Simulation summary

[DFT-PBE] Al2C2Pb (P-3m1): mean density of states in a window of roughly ±0.2 eV centred on EF = 0.237 states/eV per atom
[DFT (LDA)] RuCu (P-6m2), on the lattice of RuIr: mean density of states in a window of roughly ±0.2 eV centred on EF = 1.355 states/eV per atom, Fermi velocity averaged over the Fermi surface = 3.432 10⁵ m/s
[DFT-PBEsol] wurtzite InAs (P63mc): average volume per atom = 28.2 A^3/atom; vs measured: InAs (F-43m): volume 27.79 Å³/atom (diffraction)
[DFT-PBEsol] beta-CSi, [110] axis strained uniaxially by -0.8%: density = 3.240 g/cm^3, mean distance to the closest neighbouring atom = 1.880 Å, minimum first-shell coordination distance d_min of C = 1.880 Å, first-shell C bond distance (max.) = 1.885 Å, average lateral strain = 0.124 %; vs measured: unstrained CSi (β, F-43m): density 3.22 g/cm³ (X-ray density)
[DFT (r2SCAN)] α-MoB2 (P6/mmm): cell parameter a = 3.023 Å, c = 3.309 Å, density = 7.456 g/cm^3, mean distance to the closest neighbouring atom = 1.965 Å; vs measured: a = 3.05 Å (AlB2 (C32) type, boron-deficient, near 70 at.% B, X-ray diffraction), density 7.78 g/cm³ (AlB2 type, X-ray density)
[PET-OMAD-S (machine-learned potential)] CdSe2TeZn2 (P3m1): ΔHf = -0.53 eV atom⁻¹
[WC] L21 AlCu2Hf: mean density of states in a window of roughly ±0.2 eV centred on EF = 0.301 states/eV per atom, Fermi velocity averaged over the Fermi surface = 7.652 10⁵ m/s
[DFT (r2SCAN)] N2VW (P-6m2): average volume per atom = 9.4 A^3/atom